(110) Pb$_5$S$_4$Te surface (space group I4/m), film 13.4 angstroms in thickness
functional: PBE
CBM depth below vacuum: 3.46 eV

delta-GaSe (space group P6$_3$mc)
functional: HSE06+D3(BJ)
theoretical energy band gap: 1.67 eV
experiment: GaSe (P63mc): band gap 3.0 eV (film, 2 layers, 77 K, scanning tunnelling spectroscopy)